| Crystal | Symmetry | System | Method | Atomic volume [Å3/atom] | observed |
|---|---|---|---|---|---|
| calcium manganese germanide (Ca2MnGe2) | I4_1/amd | - | DFT (r2SCAN) | 23 | - |
| barium lanthanum titanium oxide (BaLaTi2O6) | P4/mmm | - | DFT (PBE) | 13 | - |
| rubidium copper molybdenum chloride (Rb2CuMoCl6) | P-6m2 | - | r2SCAN+rVV10 | 24 | - |
| lithium nickel arsenide (LiNiAs) | P6_3/mmc | - | DFT (r2SCAN) | 13 | - |
| At4 Cl1 Cs5 | P4/m | NM calculation | r2SCAN+rVV10 | 47 | - |
| platinum telluride (Pt2Te3) | Immm | NM calculation | optB86b-vdW | 25 | Pt2Te3 (R-3m): volume 23.54 Å³/atom (diffraction) |
| AcFe2P2 | I4/mmm | - | DFT (r2SCAN) | 18 | - |
| rhenium beryllium silicide (Re2Be3Si) | P6_3/mmc | - | DFT (r2SCAN) | 10 | - |
| tantalum boride (TaB3) | C2/m | - | DFT (r2SCAN) | 9 | - |
| cubic perovskite KMgBr3 | - | - | r2SCAN+rVV10 | 29 | - |
| intermetallic WOsPt | Pnma | - | DFT (r2SCAN) | 15 | - |
| Cl4 I2 Mn1 Re1 | C2 | - | r2SCAN+U | 30 | - |
| rock-salt InSb | - | - | DFT (r2SCAN) | 28 | InSb (F-43m): volume 33.85 Å³/atom (diffraction) |
| Ta2NbN | C2221 | - | DFT (r2SCAN) | 15 | - |
| La2Y4O9 | C2/m | - | DFT (PBE) | 15 | - |
| manganese zinc antimonide (MnZnSb) | P2_1/m | - | r2SCAN+rVV10 | 18 | - |
| calcium magnesium oxide (Ca7Mg3O10) | P1 | - | r2SCAN+U | 13 | - |
| Na2CeI6 | R-3 | - | r2SCAN+rVV10 | 39 | - |
| sodium silver fluoride (Na2Ag5F8) | C2/m | - | DFT (r2SCAN) | 15 | - |
| As2 Cs2 Si1 | Ibam | - | HSEsol | 35 | volume 35.06 Å³/atom (diffraction) |
| cesium palladium chloride (Cs2PdCl4) | Immm | - | HSEsol | 44 | Cs2PdCl4 (P4/mmm): volume 36.76 Å³/atom (diffraction) |
| Eu1 F6 H2 Sr1 | P4mm | - | DFT (r2SCAN) | 14 | - |
| lithium iron chloride (Li2FeCl5) | C2/c | - | r2SCAN+U | 20 | - |
| cesium silver fluoride (Cs3Ag3F13) | P1 | - | DFT (r2SCAN) | 20 | - |